Calculated properties

Crystal, Space group, Case, Functional, Remark, Result, experiment
Sr2BiV3O11, P-1, "vanadium antisite on the Bi site, in the growth that favours it most", r2SCAN with HSE06 band edges, further charges may be stable, formation energy with Fermi level at valence band top (charge +2) -3.13 eV; formation energy with Fermi level at valence band top (charge +1) -1.54 eV; formation energy with Fermi level at valence band top (charge 0) 0.63 eV; formation energy with Fermi level at valence band top (charge -1) 3.84 eV, -
berthierite (FeSb2S4), -, -, r²SCAN, -, vibrational entropy (50 K) 30.1 J/(mol K); vibrational entropy (100 K) 84.7 J/(mol K); vibrational entropy (200 K) 175.0 J/(mol K); vibrational entropy (298 K) 237.3 J/(mol K); vibrational entropy (600 K) 354.9 J/(mol K); vibrational entropy (1000 K) 443.1 J/(mol K), -
La6CoIrAu2, P21/c, -, r²SCAN, -, quadrupole coupling size (Ir) 229 MHz; highest NQR line (Ir) 123 MHz; field gradient Vzz (Au) -11.1 ×10²¹ V/m²; field gradient's asymmetry (Au) 0.74; quadrupole coupling size (Au) 146 MHz; highest NQR line (Au) 79.7 MHz, -
Co5Ni, C2/m, -, r2SCAN + SOC, -, "orbital moments (spins along [0.48 0 1], Ni) 0.045 μB", -
Y3IrPt2Zn3, P-62m, -, r²SCAN, -, field gradient Vzz (Ir) 4.48 ×10²¹ V/m²; field gradient's asymmetry (Ir) 0.00; quadrupole coupling size (Ir) 88.5 MHz; highest NQR line (Ir) 44.2 MHz, -
Zr2PdH2, I4/mmm, -, r²SCAN, -, lowest plasmon 15.37 eV, -
tetragonal BaTiO3(210)/As2Se3(010) junction, -, -, r2SCAN+rVV10, -, shortest distance across 1.76 Å, -
La3IrIn3Si2, P-62m, -, r²SCAN, -, field gradient's asymmetry (La) 0.77; field gradient Vzz (Ir) 8.26 ×10²¹ V/m²; field gradient's asymmetry (Ir) 0.00, -
M'-LuTaO4, P2/c, Ta on Lu's site, r2SCAN with HSE06 band edges, -, transition level below conduction band (+2/+1) 1.63 eV, -
rhombohedral GeTe(11-20)/KNdTe2(10-11) interface, -, -, r2SCAN+rVV10 with HSE06 band edges, 4f levels left out; this method missed its lab check, conduction offset (film less substrate) -0.19 eV, -
CaAu2Sb, Pmmm, -, r²SCAN, -, quadrupole coupling size (Au) 475 MHz; highest NQR line (Au) 243 MHz, -
Ba4PN, P2/m, -, r2SCAN+rVV10, -, states at Fermi level 0.30 per eV per atom; unenhanced Sommerfeld coefficient 4.26 mJ/(mol K²), -
YCuSeS, P3m1, hole carriers, HSE06 + SOC, -, Seebeck coefficient at 300 K (doping 1e+18 per cm³) 502 μV/K; Seebeck coefficient at 300 K (doping 1e+19 per cm³) 306 μV/K; Seebeck coefficient at 300 K (doping 1e+20 per cm³) 132 μV/K; Seebeck coefficient at 300 K (doping 1e+21 per cm³) 50 μV/K, -
VSbO5, C2/c, at 300 K, r²SCAN, -, median free path (heat carriers) 15 nm; median speed (heat carriers) 2.9 km/s; median lifetime (heat carriers) 5.2 ps, -
rhombohedral perovskite LaAlO3, -, H_i-H_i associate, HSE06, -, binding energy (positive if they attract) (H_i(-1) + H_i(-1) → H_i–H_i(-2)) -0.29 eV, -
Ba3Pt2, R-3c, -, r²SCAN, -, field gradient Vzz (Pt) -5.54 ×10²¹ V/m²; field gradient's asymmetry (Pt) 0.00, -
Ru2TiSi, Fm-3m, -, GW (G₀W₀@HSE06), -, computed band gap 0.42 eV, band gap = 0.24 eV (polycrystal)
Ni9Cu2Ga, P4/mmm, -, r2SCAN + SOC, -, magnetic anisotropy constant 0.23 MJ/m³; magnetic anisotropy energy 0.020 meV per magnetic atom; magnetic anisotropy field 1.4 T, -
ZnO, P63mc, CB electrons, HSE06 + SOC, -, Seebeck coefficient at 600 K (doping 1e+18 per cm³) -405 μV/K; Seebeck coefficient at 600 K (doping 1e+19 per cm³) -214 μV/K; Seebeck coefficient at 600 K (doping 1e+20 per cm³) -71 μV/K, -
Hf6MnSn2, P-62m, -, r²SCAN, -, Curie temperature 279 K; spin wave stiffness 390 meV Å²; exchange stiffness 2.2 pJ/m, -
LaAu2Ge2, P4/nmm, -, r²SCAN, -, universal anisotropy index 0.61, -
Na2Mg(SeO4)2·2H2O, P-1, at 300 K, r²SCAN, -, heat capacity weighted anharmonic linewidth percent of frequency 4.0, -
La2Ag3AuGa4, P-4m2, -, r²SCAN, -, field gradient Vzz (Au) -5.18 ×10²¹ V/m²; field gradient's asymmetry (Au) 0.00, -
dolomite CaMg(CO3)2, R-3, "Ca_Mg center, in the growth that favours it most", r2SCAN with HSE06 band edges, further charges may be stable, formation energy with Fermi level in mid gap 0.37 eV, -